Nb-Fe-Bi compound NbFeBi (F-43m), with the lattice vectors of NbFeSb; r2SCAN+rVV10; calculated smallest direct gap: 1.691 eV
indium oxide (Fdd2); PBEsol; calculated smallest direct gap: 0.558 eV; vs observed: In2O3 (cubic, Ia-3): band gap 2.8 eV (direct)
iron diboride (Pnma), (010) in-plane biaxial strain of -1%; GW (G0W0@PBE); calculated smallest direct gap: 0.748 eV
monoclinic hafnium oxide, (001) plane strained biaxially by +1.5%, remaining dimensions unchanged; PBE; calculated smallest direct gap: 4.072 eV; vs observed: unstrained HfO2 (monoclinic, P21/c): smallest direct gap 5.61 eV (powder, 300 K, diffuse reflectance)
CuPt-ordered Ga0.5Al0.5As (R3m), under 1 GPa; GW (G0W0@PBEsol); calculated smallest direct gap: 1.550 eV
barium lead hafnium oxide BaPbHf2O6 (P4/mmm); SCAN; calculated smallest direct gap: 3.939 eV
rubidium tetrachloroplatinate (P4/mmm); GW (G0W0@PBE); calculated smallest direct gap: 4.615 eV
lead indium tantalate (P4/mmm); HSE06@PBE; calculated smallest direct gap: 3.639 eV
zinc silicate-II, (001) in-plane biaxial strain of +1.5%; r2SCAN; calculated smallest direct gap: 3.440 eV; vs observed: unstrained Zn2SiO4 (willemite, R-3): band gap 5.4 eV
ordered Ge0.5Si0.5S2 (I-4), under uniaxial strain of +3.6% in the [110] direction, other dimensions fixed; HSE06; calculated smallest direct gap: 3.662 eV
cubic LaAlO3 (Pm-3m); SCAN; calculated smallest direct gap: 4.119 eV; vs observed: LaAlO3 (R-3c): band gap 5.6 eV (single crystal, optical measurement)
potassium sodium zinc fluoride KNaZn2F6 (Fm-3m), uniaxial strain ∥ [001]: -1.5%; PW91; calculated smallest direct gap: 3.838 eV